DFT results

Task: estimate the PET-MAD-S 1.6 (machine-learned potential) result for La8Cu2Ag (C2/m) (remark: without LO-TO splitting).
Answer: maximum zone-center phonon frequency (no LO-TO splitting) 144 cm^-1

Q: What does PET-MAD-S 1.6 (machine-learned potential) give for SrCaIn2Al2Te8 (P422) (remark: without LO-TO splitting)?
A: The maximum zone-center phonon frequency (no LO-TO splitting) is 327 cm^-1.

Q: What does SevenNet-l3i5 (machine-learned potential) give for AlCuF6 (R-3) (remark: without LO-TO splitting)?
A: The maximum zone-center phonon frequency (no LO-TO splitting) is 571 cm^-1.

Q: What does DFT (PBEsol) give for Ba4SbO6 (R-3c) (remark: without LO-TO splitting)?
A: The maximum zone-center phonon frequency (no LO-TO splitting) is 405 cm^-1.

Q: What does DFT (PBEsol) give for Hg2MgO3 (Cmc2_1) (remark: without LO-TO splitting)?
A: The maximum zone-center phonon frequency (no LO-TO splitting) is 558 cm^-1.

Q: What does PET-OMat-S (machine-learned potential) give for Ru2CoPt4Cu (P4/mmm) (remark: without LO-TO splitting)?
A: The maximum zone-center phonon frequency (no LO-TO splitting) is 217 cm^-1.

Q: What does EAM (force field) give for PdCu4Ni2 (P-1) (remark: without LO-TO splitting)?
A: The maximum zone-center phonon frequency (no LO-TO splitting) is 253 cm^-1.

Q: What does DFT (PBEsol) give for MnCr3Ga4 (P4/mmm) (remark: without LO-TO splitting)?
A: The maximum zone-center phonon frequency (no LO-TO splitting) is 254 cm^-1.

Q: What does EAM (force field) give for Co3AgCu2Au2 (R3m) (remark: without LO-TO splitting)?
A: The maximum zone-center phonon frequency (no LO-TO splitting) is 223 cm^-1.

Task: estimate the MACE-MPA-0 (machine-learned potential) result for strontium hafnium sulfide (SrHfS3) (R-3) (remark: without LO-TO splitting).
Answer: maximum zone-center phonon frequency (no LO-TO splitting) 322 cm^-1

Q: What does DFT (PBEsol) give for orthorhombic perovskite magnesium metagermanate (remark: without LO-TO splitting)?
A: The maximum zone-center phonon frequency (no LO-TO splitting) is 738 cm^-1.
When MgGeO3 (R-3) is measured, the highest zone-centre phonon is 722 cm⁻¹ (powder, Raman and infrared spectroscopy).

Task: estimate the PET-OMat-S (machine-learned potential) result for WMo3VC5 (Amm2) (remark: without LO-TO splitting).
Answer: maximum zone-center phonon frequency (no LO-TO splitting) 657 cm^-1